PBE gives Ni2GaSb (Pmn21, orthorhombic) a cell volume per atom of 15.8 Å³ per atom.
PBE predicts that Ti8C5 (R-3m, rhombohedral) (+1.5% uniaxial strain along [0001], other dimensions held) has a calculated E_gap of 0.00 eV.
r2SCAN gives cubic perovskite potassium tin iodide (Pm-3m, cubic) a cell volume per atom of 48.1 Å³ per atom.
PBE gives cubic strontium stannate a calculated E_gap of 1.10 eV. Experimentally, SrSnO3 (Pnma) has a band gap of 4.1 eV.
PBEsol gives Ga2PSb (P-4m2) (+3% biaxial strain in the (001) plane) a cell volume per atom of 24.9 Å³ per atom.
PBE gives HfZrTi2O8 (Pmmm, orthorhombic) a cell volume per atom of 11.9 Å³ per atom.
MACE-MPA-0 (machine-learned potential) gives Ti2PdZn (P4/mmm, tetragonal) (-1% biaxial strain in the (001) plane) (remark: without LO-TO splitting) a highest Γ-point phonon frequency of 215 1/cm.
HSE06@PBE gives cesium lead triiodide (Pm-3m, cubic) (at 2 GPa) a calculated E_gap of 1.40 eV.
PBEsol predicts that InAlPSb (P3m1, trigonal) has a min. optical phonon freq. at Γ (imag. as negative) of 46.82 1/cm.
AM05 gives nickel monoaluminide (R-3m, rhombohedral) (started as C2/m) an electronic density of states near the Fermi level (within about 0.2 eV) of 0.410 states/eV per atom, an avg. Fermi velocity vF of 6.105 10⁵ m/s, an isotropic shear modulus μ (Hill approximation) of 70.66 GPa, a Hill-averaged Young's modulus of 184.7 GPa, an elastic modulus C11 of 252.9 GPa and an elastic modulus C12 of 108.2 GPa. Experimentally, NiAl (B2, Pm-3m) has a shear modulus of 71.5 GPa (298 K). Experimentally, NiAl (Pm-3m) has a Young's modulus of 188 GPa.
GFN1-xTB (tight binding) predicts that NbWS2Se2 (P3m1, trigonal) (remark: doubtful: it relaxed to a cell whose proportions differ from the given one's by over 8%) has an electronic density of states near the Fermi level (within about 0.4 eV) of 0.614 states/eV per atom.
PET-OMat-S (machine-learned potential) predicts that CrMnB4 (Pmmm, orthorhombic) (remark: not the ground state) has a bulk modulus B of 248 GPa.
PBEsol gives Mg (Im-3m) a cell volume per atom of 22.5 Å³ per atom. Measurements on Mg (P63/mmc) find a volume of 23.24 Å³/atom (diffraction).
PBEsol predicts that GeSnO4 (P63mc, hexagonal) (on the lattice of GeTiO4) (remark: doubtful) has a reciprocal of the direction-averaged inverse hole effective mass of 2.887 m_0.
PBEsol gives CoCu3In4 (P3m1, trigonal) a unit-cell parameter a of 3.070 angstrom, a unit-cell edge length c of 17.38 angstrom, a volumetric mass density of 8.295 g/cm³ and an average nearest-neighbor distance ⟨dNN⟩ of 2.655 angstrom.
LAK predicts that Si3C2Ge (Imm2) (-1.6% uniaxial strain along [100]) has an electronic density of states near the Fermi level (within about 0.2 eV) of 0.124 states/eV per atom.
PBEsol gives HfTaTi6Si8 (Pmm2) a cell volume per atom of 14.7 Å³ per atom.
PBE gives Sr2AlSbO6 (Fm-3m) (+1.5% uniaxial strain along [110]) a min. optical phonon freq. at Γ (imag. as negative) of -100.3 1/cm, a direction-averaged optical dielectric constant of 4.021 and a directionally averaged long-wavelength refractive index of 2.005.
PBE+D3(BJ) predicts that Al2GaAs3 (I-4m2, tetragonal) has an enthalpy of formation of -0.38 eV per atom.
MACE-MPA-0 (machine-learned potential) predicts that Na2Cu2TeO6 (C2/m, monoclinic) has a cell volume per atom of 13.1 Å³ per atom. As measured, it has a volume of 12.23 Å³/atom (200 K, diffraction).
PBE gives Pb2Sn2S2TeSe (Pmm2, orthorhombic) (+3% biaxial strain in the (001) plane, other dimensions held) an elastic strain energy of 14.50 meV per atom and a mean in-plane stress (negative in compression) of 2.468 GPa.
PW91 gives C15 lanthanum dialuminide an electronic density of states near the Fermi level (within about 0.2 eV) of 0.634 states/eV per atom.
HSE06@PBE gives WMoS3Se (P3m1) a calculated E_gap of 1.22 eV.
PBEsol predicts that FeCo2Pt (P-6m2, hexagonal) has a magnetic moment per atom of 1.54 μB per atom.
PBEsol gives vanadyl phosphate (P4/nmm, tetragonal) an enthalpy of formation of -2.32 eV per atom. When VPO5 (phase not stated) is measured, the formation enthalpy is -1658.5 kJ/mol (298 K).
PBE gives NaCl (Fm-3m) (on the lattice of NaBr) (remark: without LO-TO splitting) a highest Γ-point phonon frequency of 74 1/cm. In experiments on unstrained NaCl (cubic, Fm-3m), the zone-centre TO phonon is 164 cm⁻¹.
PET-OMat-S (machine-learned potential) predicts that K2ZrMoO6 (P4/mmm, tetragonal) has a cell volume per atom of 13.6 Å³ per atom.
PBEsol gives Al5InSb6 (P31m, trigonal) an enthalpy of formation of -0.11 eV per atom.
PBE predicts that CdPtF6 (R-3) has a min. optical phonon freq. at Γ (imag. as negative) of 102.6 1/cm, a direction-averaged optical dielectric constant of 2.984, a directionally averaged long-wavelength refractive index of 1.727 and a birefringence Δn (ne − no) of 0.048.
rev-vdW-DF2 predicts that Bi4SeTe5 (R-3m, rhombohedral) has a volumetric mass density of 7.640 g/cm³, an average nearest-neighbor distance ⟨dNN⟩ of 3.100 angstrom, a unit-cell parameter a of 4.377 angstrom, a unit-cell edge length c of 61.02 angstrom and a ⟨d⟩ from the Bi site to its 6 NNs of 3.134 angstrom.
PET-MAD-S 1.6 (machine-learned potential) predicts that Ca2AgPb (Amm2, orthorhombic) has a min. optical phonon freq. at Γ (imag. as negative) of 66.58 1/cm.
LAK predicts that Pb3Ge5 (Cm, monoclinic) has an enthalpy of formation of 0.27 eV per atom.